First-principles data

- PdPtSi (I$\bar{4}$m2): PBE atomic volume 15.7 Å3/atom
- Y$_3$Pt$_3$As$_2$ (P$\bar{6}$2m): r2SCAN ρ 10.32 g cm⁻³, decomposition energy (negative if stable) 92 meV atom⁻¹, E$_{coh}$ per atom 5.74 eV/atom, electronic density of states at the Fermi level N(E$_F$) 0.56 per eV per atom
- MgAuP (Pnma): r2SCAN formation energy per atom -0.35 eV/atom
- Cs5Pb3F15 (R3m): r2SCAN atomic volume 20.8 Å3/atom
- Ca$_2$Au$_3$In (R$\bar{3}$m): r2SCAN formation energy per atom -0.65 eV/atom
- LaCeFe$_2$O$_6$ (Pmc2$_1$): HSE06 formation energy per atom -2.74 eV/atom
- K$_3$Ru$_4$P$_4$ (I4/mmm): r2SCAN net magnetization 0.00 Bohr magnetons per atom
- EuBi2O4Cl (P4/mmm): PBEsol Hubbard-I promotion energy of an f electron into empty conduction states 7.8 eV
- Pb$_2$CdO$_2$Cl$_2$ (C2/m): HSE06 calculated VBM–CBM gap 3.35 eV
- K2AuAs (P-3m1): r²SCAN+rVV10 B$_0$ 24 GPa
- K$_2$AuSb (Cmcm): r2SCAN atomic volume 33.9 Å3/atom
- α-lead tetrafluorostannate (P4/nmm): r2SCAN ρ 6.84 g cm⁻³, decomposition energy (negative if stable) 4 meV atom⁻¹, E$_{coh}$ per atom 4.09 eV/atom; vs observed: density = 6.57 g/cm³ (tetragonal, X-ray density)
- Rb$_3$SrCo$_4$O$_8$ (P$\bar{4}$): r²SCAN+U largest local moment 2.73 Bohr magnetons, J$_s$ 0.05 T, energy advantage of parallel spin alignment over the best alternative arrangement -184.5 meV per magnetic atom
- Co$_3$MnO$_6$ (R3): PBE ρ 6.10 g cm⁻³, decomposition energy (negative if stable) 45 meV atom⁻¹, E$_{coh}$ per atom 4.94 eV/atom, electronic density of states at the Fermi level N(E$_F$) 0.44 per eV per atom
- YNi$_3$Pt$_2$ (P6/mmm): r2SCAN largest local moment 0.65 Bohr magnetons, J$_s$ 0.24 T, modulus of the electron spin polarization P(E$_F$) 50 %, energy advantage of parallel spin alignment over the best alternative arrangement 24 meV per magnetic atom
- Tl2S (P-3m1): vdW-DF-cx formation energy per atom -0.32 eV/atom; vs observed: Tl2S (anti-CdI2 type): formation enthalpy = -97 kJ/mol
- Al$_2$(HPO$_4$)(H$_2$PO$_4$)(PO$_4$) (P1): r2SCAN atomic volume 13.5 Å3/atom
- KB$_2$PO$_6$ (P1): HSE06 calculated E$_g$ (direct) 8.56 eV
- LuNbB$_4$ (P6/mmm): r2SCAN atomic volume 10.0 Å3/atom
- Ca$_9$Si$_3$Sb$_2$ (Pnma): HSE06 calculated VBM–CBM gap 0.85 eV
- cesium scandium aluminum sulfide (Cs2ScAlS4) (C2/c): HSE06 calculated E$_g$ (direct) 4.11 eV, ρ 3.14 g cm⁻³, decomposition energy (negative if stable) 54 meV atom⁻¹
- thallium oxalate (P2$_1$/c): r²SCAN+rVV10 atomic volume 15.2 Å3/atom; vs observed: volume = 15.88 Å³/atom (296 K, diffraction)
- NaTl$_4$O$_2$I (I4/mcm): HSE06 calculated E$_g$ (direct) 1.53 eV
- Ni3AlH (Pm-3m): r2SCAN net magnetization 0.00 Bohr magnetons per atom
- KTi4CO4 (R-3m): r2SCAN formation energy per atom -2.32 eV/atom
- Rb$_2$FeF$_6$ (I4/mmm): r²SCAN+U (remark: the magnetic order is undecided) net magnetization 0.44 Bohr magnetons per atom
- TiVC$_2$ (R$\bar{3}$m), temperature: 3200: PET-MAD corrected by r²SCAN, by classical dynamics at 300 K linear thermal expansion coefficient at room temperature from molecular dynamics with a DFT-corrected potential 8.9 10⁻⁶/K
- Ba$_2$Bi$_2$O$_2$Se$_3$ (C2/m): G0W0 from r²SCAN (with r²SCAN's spin-orbit coupling added) calculated lowest direct G₀W₀ quasiparticle gap including SOC 1.76 eV, calculated energy of the minimum direct gap above E$_g$ in G₀W₀ with SO coupling 0.00 eV
- BaZn2P2 (I4/mmm): HSEsol calculated VBM–CBM gap 0.34 eV
- Y3Ag3Sn2Se8 (R-3m), compare: mixture: RPBE RPBE band gap 0.81 eV
- K$_2$B$_{11}$C (I4mm): r2SCAN ρ 2.41 g cm⁻³, decomposition energy (negative if stable) 5 meV atom⁻¹, E$_{coh}$ per atom 5.66 eV/atom, electronic density of states at the Fermi level N(E$_F$) 0.13 per eV per atom
- ZrCo$_4$P$_2$ (P4$_2$/mnm): r2SCAN G-modulus 110 GPa, Young's modulus 279 GPa